DFT results

r2SCAN+D3(BJ) predicts that LiAsI4 (C2/m) (remark: without LO-TO splitting) has a highest phonon wavenumber at q = 0 (without LO–TO splitting) of 252 cm⁻¹.

HSE06 predicts that Ge2BiSb3Se8 (Pm) has a calculated bandgap energy of 0.00 eV.

GFN1-xTB (tight binding) gives MoWSe4 (P-3m1) (uniaxially strained by +2.4% along [11-20]) a V/N of 19.7 Å³/atom.

r2SCAN+SOC predicts that AgCu5Al6 (Pmmm) has a density of electronic states g(E) within roughly 0.4 eV on either side of the Fermi level of 0.253 states/eV per atom.

PET-MAD-S 1.6 (machine-learned potential) predicts that PtMoS4 (Imma) has a bulk modulus K of 56 GPa.

LDA gives MnFePdNi9 (Amm2) a magnetic moment per atom of 0.92 μ_B/atom.

PBE gives Ba2CaIrO6 (Fm-3m) (remark: not the ground state) a V/N of 15.1 Å³/atom. In the lab, Ba2CaIrO6 (Fm-3m) shows a volume of 14.63 Å³/atom (298 K, diffraction).

PBE gives Ga4Al3P3As4 (R3m) an E_form of -0.44 eV/atom.

MACE-MPA-0 (machine-learned potential) predicts that Ti6CN5 (P2/m) (+3% [010] uniaxial strain, lateral dimensions fixed) has a strain energy per atom of 12.78 meV atom⁻¹ and an applied uniaxial stress (σ > 0 for tension) of 13.74 GPa.

PBEsol gives SiGe2Sb4 (P2_1/m) a V/N of 31.9 Å³/atom.

MACE-MPA-0 (machine-learned potential) predicts that AlNbO4 (Pnc2) (under biaxial strain of -2.25% in the (100) plane) has a strain energy per atom of 11.73 meV atom⁻¹ and an average in-plane normal stress (+ tensile, − compressive) of -8.279 GPa.

MACE-MPA-0 (machine-learned potential) predicts that BaMg2 (P63/mmc) has an E_form of -0.08 eV/atom. Measurements on BaMg2 (P63/mmc) find a formation enthalpy of -6.4 kJ/mol (MgZn2 type (C14), 298 K).

r2SCAN gives Ba2CrMnO6 (Fm-3m) a magnetic moment per atom of 0.10 μ_B/atom.

PBE predicts that WCrO6 (P4/mmm) (-2% biaxial strain in the (001) plane) (remark: doubtful) has a maximum spin magnetic moment on a single atom of 0.105 μB and a strain energy per atom of 19.70 meV atom⁻¹.

LDA predicts that NaV2O4 (Fd-3m) has a maximum spin magnetic moment on a single atom of 1.073 μB.

r2SCAN predicts that Ba2FeTaO6 (P4/mmm) (remark: doubtful: it includes the strain energy of another functional's geometry) has an E_form of -2.92 eV/atom.

PBE gives rock-salt KCl (Fm-3m) (-3.6% biaxial strain in the (001) plane) a calculated bandgap energy of 5.23 eV. Experimentally, unstrained KCl (Fm-3m) has a band gap of 8.7 eV.

r2SCAN gives Ga3AlB2N6 (Cm) (at 5 GPa) a V/N of 9.1 Å³/atom.

r2SCAN predicts that InAl2As3 (Imm2) has a bulk modulus K of 70 GPa.

rev-vdW-DF2 gives Ca3P2As4Cl4 (P3m1) a mass density of 3.357 g/cc, a ⟨d_NN⟩ of 2.500 Å, an a of 6.080 Å, a c lattice constant of 9.635 Å and a mean first-shell distance ⟨R⟩ for the Ca site of 2.875 Å.

PBEsol predicts that CaAgScN2 (R3m) has an E_form of -0.59 eV/atom.

PBE predicts that TiTaC2 (R3m) (under biaxial strain of -2% in the (0001) plane) has a perpendicular strain ε_⊥ along the (0001) normal of 1.861 %.

PET-OMAD-S+D3(BJ) (machine-learned potential) predicts that In2SeS (P3m1) (external pressure of 3 GPa) has a lowest zone-center optical phonon frequency (negative if imaginary) of 32.52 cm⁻¹.

PBEsol gives Bi2Al4O9 (Pbam) (under biaxial strain of -0.75% in the (001) plane) a V/N of 11.8 Å³/atom. As measured, unstrained Bi2Al4O9 (Pbam) has a volume of 11.91 Å³/atom (300 K, diffraction).